At the PBE level, CdZnSnO4 (Pmma) (remark: without LO-TO splitting) shows a highest phonon wavenumber at q = 0 (without LO–TO splitting) of 647 cm-1.
According to PBE, zinc-blende InN (-0.8% (001) biaxial strain) (remark: without LO-TO splitting) has a highest phonon wavenumber at q = 0 (without LO–TO splitting) of 443 cm-1. Experimentally, InN (F-43m) has a highest zone-centre phonon of 457 cm⁻¹ (film, Raman scattering).
According to r²SCAN, orthorhombic NaBF4 (remark: without LO-TO splitting) has a highest phonon wavenumber at q = 0 (without LO–TO splitting) of 1104 cm-1.
At the EAM (force field) level, TaNi2 (I4/mmm) (P = 5 GPa) (remark: doubtful: it relaxed to a cell whose proportions differ from the given one's by over 8%; without LO-TO splitting) shows a highest phonon wavenumber at q = 0 (without LO–TO splitting) of 262 cm-1.
At the SevenNet-l3i5 (machine-learned potential) level, LiCuF2 (P4/mmm) (remark: doubtful: it relaxed to a cell whose proportions differ from the given one's by over 8%; without LO-TO splitting) shows a highest phonon wavenumber at q = 0 (without LO–TO splitting) of 297 cm-1.
According to PET-OMat-S (machine-learned potential), ScInN2 (R-3m) (remark: without LO-TO splitting) has a highest phonon wavenumber at q = 0 (without LO–TO splitting) of 545 cm-1.
According to MACE-MPA-0 (machine-learned potential), V6CuNi (Pm-3) (remark: without LO-TO splitting) has a highest phonon wavenumber at q = 0 (without LO–TO splitting) of 178 cm-1.
According to EAM (force field), Pt4Au3 (R3m) (remark: without LO-TO splitting) has a highest phonon wavenumber at q = 0 (without LO–TO splitting) of 155 cm-1.
According to PBE, PtNiSn2 (P-3m1) (remark: without LO-TO splitting) has a highest phonon wavenumber at q = 0 (without LO–TO splitting) of 226 cm-1.
According to PBEsol, B2 AlNi (remark: without LO-TO splitting) has a highest phonon wavenumber at q = 0 (without LO–TO splitting) of 303 cm-1.
At the LDA level, Pd2AuHg (Fm-3m) (remark: without LO-TO splitting) shows a highest phonon wavenumber at q = 0 (without LO–TO splitting) of 175 cm-1.
At the PBE+D3(BJ) level, InGaPAs (R3m) (+2.4% biaxial strain in the (0001) plane) (remark: without LO-TO splitting) shows a highest phonon wavenumber at q = 0 (without LO–TO splitting) of 311 cm-1.